Simulation summary

With PBEsol, we obtain for PtBa2 (R-3m, no. 166) an average volume per atom of 42.6 Å³/atom.

Calculations on Ga7N3Sb4 (R3) with HSE06 yield an average volume per atom of 19.5 Å³/atom.

Calculations on WTiB2 (Amm2, no. 38) with r2SCAN yield an average volume per atom of 10.2 Å³/atom.

With LDA, we obtain for Ga5RuY (P4/mmm, no. 123) an average volume per atom of 17.2 Å³/atom.

With r2SCAN+D3(BJ), we obtain for TeOSe (P21/m, no. 11) an average volume per atom of 20.7 Å³/atom.

With LDA, we obtain for lithium niobate-type ZnGeO3 (uniaxially strained by -1% along [11-20]) an average volume per atom of 9.2 Å³/atom.

In the lab, unstrained Mg3BN3 (P63/mmc) shows a volume of 12.46 Å³/atom (diffraction). With PBEsol, we obtain for Mg3BN3 (P63/mmc) (-0.5% biaxial strain in the (11-20) plane) an average volume per atom of 12.3 Å³/atom.

Calculations on ordered RbGaSi0.5Ge0.5 (P-6m2, no. 187) ((0001) plane strained biaxially by +2%) with HSE06 yield an average volume per atom of 31.0 Å³/atom.

Measurements on PtV3 (Pm-3n) find a volume of 13.89 Å³/atom (diffraction). Calculations on Cr3Si-type PtV3 with CHGNet 0.3.0 (machine-learned potential) yield an average volume per atom of 14.0 Å³/atom.

With PET-MAD-S 1.6+D3(BJ) (machine-learned potential), we obtain for SrRaBr4 (R-3m, no. 166) ((0001) plane strained biaxially by +3%) an average volume per atom of 37.4 Å³/atom.

Calculations on Ag2CaSiSe4 (I-42m, no. 121) with PBEsol yield an average volume per atom of 23.2 Å³/atom.

With r2SCAN, we obtain for InScS3 (R3c, no. 161) an average volume per atom of 21.8 Å³/atom.

With rVV10, we obtain for PtLaBr (P-3m1, no. 164) an average volume per atom of 30.1 Å³/atom.

With PBEsol, we obtain for AlCoTi (I4mm, no. 107) an average volume per atom of 13.3 Å³/atom.

With HSE06, we obtain for AlTiC2 (P-6m2, no. 187) an average volume per atom of 11.7 Å³/atom.

With r2SCAN, we obtain for Pt2PdBaO6 (Cmmm, no. 65) an average volume per atom of 12.9 Å³/atom.